DFT results

NaBiS2 (space group I41/amd) (+3% biaxial strain in the (001) plane) was studied in DFT-r2SCAN, where its hole effective mass m_h* harmonically averaged over directions equals 0.219 m_e, its energy relative to the unstrained structure equals 19.23 meV atom⁻¹ and its mean in-plane stress σ_∥ (positive = tensile) equals 4.185 GPa.
TaHf5C4Si2 (space group P-3m1) was studied in DFT (LDA), where its DOS near E_F (about ±0.4 eV) equals 0.264 states/eV per atom.
When KF (Fm-3m) is measured, the band gap is 11.0 eV. B1 KF was studied in DFT-r2SCAN, where its computed smallest direct gap equals 6.912 eV.
A sheet of VNbS4 (-1% uniaxial strain along a shortest lattice vector) was studied in WC, where its total magnetic moment per atom equals 0.23 μB/atom.
Within DFT (LDA), LiAlO2 (space group I41/amd) is found to have a conduction-band effective mass of 0.46 m_e.
HgZrCO (space group P3m1) was studied in MACE-MPA-0 (machine-learned potential), where its E_f equals -0.56 eV atom⁻¹.
CeYCo4Si4 (space group C2/m) (ε_biax = +1% in the (001) plane) was studied in DFT-PBE, where its energy relative to the unstrained structure equals 2.451 meV atom⁻¹ and its mean in-plane stress σ_∥ (positive = tensile) equals 2.702 GPa.
Pb2ZrHfO6 (space group P4/mmm) was studied in DFT-PBE, where its elastic stiffness coefficient c33 equals 305.6 GPa, its elastic stiffness coefficient c44 equals 67.39 GPa, its Poisson's ratio (Hill) equals 0.282, its longitudinal sound speed in the polycrystalline material equals 5.493 km/s, its shear sound speed (polycrystalline) equals 3.028 km/s and its elastic-constant Debye temperature T_D equals 411.5 K.
VHfSi2 (space group P21/m) was studied in PET-MAD-S 1.6 (machine-learned potential), where its lowest ω_opt(Γ) (< 0 if imaginary) equals 131.3 1/cm.
A nanosheet of ordered As2Se1.5S1.5 (uniaxial strain of +4% parallel to the shortest primitive vector, no Poisson relaxation) was studied in DFT-PBEsol, where its mean NN distance equals 2.316 angstrom, its thickness between the outermost atoms equals 2.775 angstrom, its smallest first-neighbour distance of selenium equals 2.393 angstrom and its longest Se–neighbour distance in the first coordination sphere equals 2.452 angstrom.
Within DFT (LDA), ordered ScGa0.5Al0.5O3 (space group Cm) is found to have a lowest ω_opt(Γ) (< 0 if imaginary) of 51.19 1/cm.
ordered Hf0.5Ti0.5WO4 (space group Cmm2) (+1.5% biaxial (001) strain at constant perpendicular cell length) was studied in DFT-r2SCAN, where its DOS near E_F (about ±0.4 eV) equals 0.385 states/eV per atom.
In experiments on LiTaO3 (3m, R3c), the density is 7.45 g/cm³ (single crystal). Within DFT-PBEsol, LiTaO3 (space group Cmcm) is found to have a density ρ of 5.606 g cm⁻³, a mean NN distance of 1.903 angstrom, a lattice constant a of 6.590 angstrom, a lattice parameter b of 7.525 angstrom, a lattice parameter c of 5.636 angstrom and a shortest distance between tantalum and a neighbouring atom of 1.795 angstrom.
In the lab, unstrained GeS2 (I-42d) shows a volume of 22.88 Å³/atom (diffraction). Within PBE+D3(BJ), GeS2 (space group P42/nmc) (ε_biax = -3% in the (001) plane) is found to have a volume of 21.1 Å3/atom.
Within DFT-PBEsol, Mg3Cd5 (space group P3m1) is found to have a computed bandgap of 0.00 eV.
Within DFT-PBEsol, ScInAl2N4 (space group Imma) (Imma order with 62% unlike pairs) is found to have a conduction-band effective mass of 0.31 m_e.
Ga2AlAs2Sb (space group Imm2) (uniaxially strained by +0.75% along [100]) was studied in DFT-PBEsol, where its energy relative to the unstrained structure equals 0.411 meV atom⁻¹ and its applied uniaxial stress (σ > 0 for tension) equals 0.732 GPa.
ordered Ba0.5Sr0.5HfO3 (space group P4/mmm) was studied in DFT-PBE, where its volume equals 14.6 Å3/atom.
PbZn2SeTe2 (space group Cm) was studied in DFT-r2SCAN, where its lattice constant a equals 15.98 angstrom, its lattice parameter b equals 4.354 angstrom, its lattice parameter c equals 10.71 angstrom, its density ρ equals 6.038 g cm⁻³, its mean NN distance equals 2.637 angstrom and its cell angle beta (conventional cell) equals 97.23 degrees.
ordered Sc0.375Ga0.125Al0.5N (space group R-3m) was studied in rev-vdW-DF2 (remark: doubtful: it includes the strain energy of another functional's geometry), where its E_f equals -1.50 eV atom⁻¹.
Ti3Mo2Cu5 (space group P3m1) was studied in DFT-r2SCAN, where its lattice constant a equals 2.704 angstrom, its lattice parameter c equals 22.37 angstrom, its density ρ equals 7.661 g cm⁻³, its mean NN distance equals 2.631 angstrom, its smallest first-neighbour distance of copper equals 2.511 angstrom and its longest Cu–neighbour distance in the first coordination sphere equals 2.736 angstrom.
Within HSE06@PBE, ordered Sr0.5Ca0.5ZrO3 (space group I-42m) (uniaxially strained by +1% along [001]) is found to have a computed bandgap of 5.69 eV.
Ti4TaC2N3 (space group R3m) was studied in PET-MAD-S 1.6 (machine-learned potential), where its VRH shear modulus G equals 160.0 GPa, its aggregate Young's modulus Y (VRH) equals 396.7 GPa, its elastic stiffness coefficient c11 equals 455.7 GPa, its elastic stiffness coefficient c12 equals 145.6 GPa, its elastic stiffness coefficient c13 equals 162.5 GPa and its elastic stiffness coefficient c33 equals 432.1 GPa.
Within GFN1-xTB (tight binding), ordered Ga0.4Al0.6As0.8P0.2 (space group R3m) is found to have an elastic stiffness coefficient c44 of 26.77 GPa.